First-principles data

At the PBEsol+D3(BJ) level, caesium iodate [Pmn2$_1$, orthorhombic] shows a V/N of 18 Å^3/atom. As measured, CsIO3 (R3m) has a volume of 20.37 Å³/atom (296 K, diffraction).
According to Tersoff (force field), wurtzite BeO [P63mc] (-1% biaxial strain in the (10-10) plane) has a V/N of 7 Å^3/atom. In experiments on unstrained BeO (P63mc), the volume is 6.90 Å³/atom (diffraction).
At the PET-OMat-S (machine-learned potential) level, Ti$_2$Rh$_4$SiGe [Cmmm, orthorhombic] shows a V/N of 14 Å^3/atom.
At the DFT-HSE06 level, KSr$_2$SbO [P4/mmm, tetragonal] shows a V/N of 27 Å^3/atom.